Q: What does rev-vdW-DF2 give for NHS2F6 in Imm2, #44?
A: The cell volume per atom is 15.6 Å^3/atom.

Task: estimate the HSE06 result for LuAc2ScO6 in P2_1/c, #14.
Answer: cell volume per atom 14.6 Å^3/atom

Q: What does r2SCAN+U give for RaFeSi2O6 in P4/mmm, #123?
A: The cell volume per atom is 15.0 Å^3/atom.

As measured, NaSnN (P63mc) has a volume of 17.44 Å³/atom (220 K, diffraction).
Task: estimate the PBE result for NaSnN in P6_3mc, #186.
Answer: cell volume per atom 18.2 Å^3/atom

Q: What does r2SCAN give for KLiFe2O4 in P-62c, #190?
A: The cell volume per atom is 15.4 Å^3/atom.

Q: What does r2SCAN give for CsMgNbO4 in F-43m?
A: The cell volume per atom is 23.4 Å^3/atom.

Q: What does r2SCAN give for SrBeNBr in Cmce, #64?
A: The cell volume per atom is 18.6 Å^3/atom.

Measurements on CuCoO2 (R-3m) find a volume of 10.05 Å³/atom (diffraction).
Task: estimate the r2SCAN result for delafossite CuCoO2 in R-3m, #166.
Answer: cell volume per atom 9.8 Å^3/atom

Task: estimate the r2SCAN+U result for CsCrO2 in Pna2_1, #33.
Answer: cell volume per atom 18.6 Å^3/atom

Task: estimate the r2SCAN result for CaCeO3 in Pnma.
Answer: cell volume per atom 14.8 Å^3/atom

Task: estimate the r2SCAN+rVV10 result for CrO(SO4) in P-1, #2.
Answer: cell volume per atom 11.2 Å^3/atom

Task: estimate the r2SCAN+U result for Ac2MnVO6 in C2/m, #12.
Answer: cell volume per atom 13.0 Å^3/atom

Q: What does PBE give for HfNb2O7 in R-3m, #166?
A: The cell volume per atom is 22.8 Å^3/atom.

As measured, Mg5Ga2 (Ibam) has a volume of 20.68 Å³/atom (diffraction).
Task: estimate the PBE result for pentamagnesium digallide (Mg5Ga2) in Ibam, #72.
Answer: cell volume per atom 20.7 Å^3/atom

Q: What does PBE give for W3BP2 in Amm2, #38?
A: The cell volume per atom is 13.3 Å^3/atom.

Task: estimate the r2SCAN result for Ti3MoAl2 in I4/mmm, #139.
Answer: cell volume per atom 15.9 Å^3/atom

Q: What does r2SCAN+U give for Ag3Ti2F14 in P-1?
A: The cell volume per atom is 18.2 Å^3/atom.

Q: What does r2SCAN give for Heusler LiRh2Si?
A: The cell volume per atom is 11.8 Å^3/atom.

Q: What does r2SCAN give for LiMo3Se3 in P63/m?
A: The cell volume per atom is 20.3 Å^3/atom.

Task: estimate the r2SCAN result for Li2MgBeH6 in P21/m.
Answer: cell volume per atom 8.4 Å^3/atom

Task: estimate the r2SCAN+rVV10 result for Li3ZnInGe2 in R3m, #160.
Answer: cell volume per atom 18.0 Å^3/atom

Q: What does r2SCAN give for K3YIr2O9 in P6_3/mmc, #194?
A: The cell volume per atom is 13.9 Å^3/atom.

Task: estimate the r2SCAN result for Nowotny phase Mo5Si3C.
Answer: cell volume per atom 13.3 Å^3/atom

Q: What does r2SCAN give for Ta2Fe3Co3 in P-4m2, #115?
A: The cell volume per atom is 13.0 Å^3/atom.

Task: estimate the r2SCAN+U result for MgFe3O6 in R3.
Answer: cell volume per atom 10.0 Å^3/atom

Measurements on BeSiN2 (Pna21) find a volume of 8.36 Å³/atom (diffraction).
Q: What does r2SCANh give for chalcopyrite beryllium silicon nitride in I-42d, #122?
A: The cell volume per atom is 8.3 Å^3/atom.

Q: What does r2SCAN give for Li2Cu2O3 in Immm, #71?
A: The cell volume per atom is 10.8 Å^3/atom.

Q: What does HSEsol give for LaYCu2Te4 in P-3m1?
A: The cell volume per atom is 28.5 Å^3/atom.

Q: What does PBE give for Be2C3N6H3(NH2) in P1?
A: The cell volume per atom is 17.1 Å^3/atom.

Task: estimate the r2SCAN result for Li3Ag2F6 in P1, #1.
Answer: cell volume per atom 12.2 Å^3/atom

In the lab, SrBiO3 (P21/c) shows a volume of 15.38 Å³/atom (diffraction).
Q: What does r2SCAN+rVV10 give for SrBiO3 in I4/m, #87?
A: The cell volume per atom is 15.4 Å^3/atom.

In experiments on BaAuSb (P63/mmc), the volume is 30.23 Å³/atom (diffraction).
Q: What does PBE give for BaAuSb in P6_3/mmc, #194?
A: The cell volume per atom is 31.8 Å^3/atom.